First-principles data

Q: What does HSE06 give for orthorhombic Al₃Ni₂Pt [Cmmm]?
A: The DOS near E_F (about ±0.2 eV) is 0.275 states/eV per atom.

Task: estimate the r²SCAN-L result for rhombohedral Cd₆Se₇Zn [R3m].
Answer: calculated smallest direct gap 0.870 eV

Task: estimate the PBEsol+D3(BJ) result for triclinic ordered ZnS₀.₆Te₀.₂Se₀.₂ [P1].
Answer: CBM effective mass 0.13 m_0

Q: What does HSE06 give for monoclinic Cu₂Te₃Zr [C2/m] (external pressure of 2 GPa) (remark: doubtful)?
A: The calculated smallest direct gap is 0.638 eV.

Task: estimate the PBEsol result for ZrTiZn10 [C2/m].
Answer: DOS near E_F (about ±0.4 eV) 0.418 states/eV per atom, isotropic shear modulus μ (Hill approximation) 53.63 GPa, Hill-averaged Young's modulus 137.4 GPa, largest normal-mode wavenumber at the simulation cell's Brillouin-zone center 255.2 cm⁻¹, energy relative to the composition-weighted average of ZrZn₅ and TiZn₅ in their Cmmm forms 6.065 meV per atom and Poisson's ratio from the Hill-averaged bulk and shear moduli 0.281

Task: estimate the Tersoff (force field) result for orthorhombic carborundum (SiC) [Imm2] (+1.5% isotropic strain within the (010) plane) (remark: doubtful: it relaxed to a cell whose proportions differ from the given one's by over 8%).
Answer: V/N 11 Å^3/atom
As measured, unstrained SiC (R3m) has a volume of 10.35 Å³/atom (diffraction).

Q: What does MACE-MPA-0+D3(BJ) (machine-learned potential) give for triclinic Al₄Cl₄S₃Se [P1]?
A: The isotropic shear modulus μ (Hill approximation) is 9.82 GPa, the Hill-averaged Young's modulus is 24.77 GPa, the largest normal-mode wavenumber at the simulation cell's Brillouin-zone center is 544.6 cm⁻¹, the energy relative to the composition-weighted average of AlSCl and AlSeCl in their C2/m forms is 0.415 meV per atom and the Poisson's ratio from the Hill-averaged bulk and shear moduli is 0.261.

Task: estimate the r²SCAN result for tetragonal ordered Cd₀.₅Zn₀.₅Se₀.₂₅Te₀.₇₅ [P4̄m2].
Answer: V/N 30 Å^3/atom

Q: What does r²SCAN give for trigonal ordered Al₀.₅Ga₁.₅NSb [P3m1]?
A: The DOS near E_F (about ±0.2 eV) is 0.191 states/eV per atom.

Task: estimate the PBEsol result for rhombohedral FeTa₂Zn₃ [R3̄m] (same cell size and shape as Zr₂FeZn₃).
Answer: total magnetic moment per atom 0.0 μ_B/atom

Task: estimate the SG4 result for CdSc2Ag [P4/mmm].
Answer: bulk modulus 82 GPa

Task: estimate the PET-MAD-S 1.6+D3(BJ) (machine-learned potential) result for Mg3ZnO4 [Imm2].
Answer: V/N 11 Å^3/atom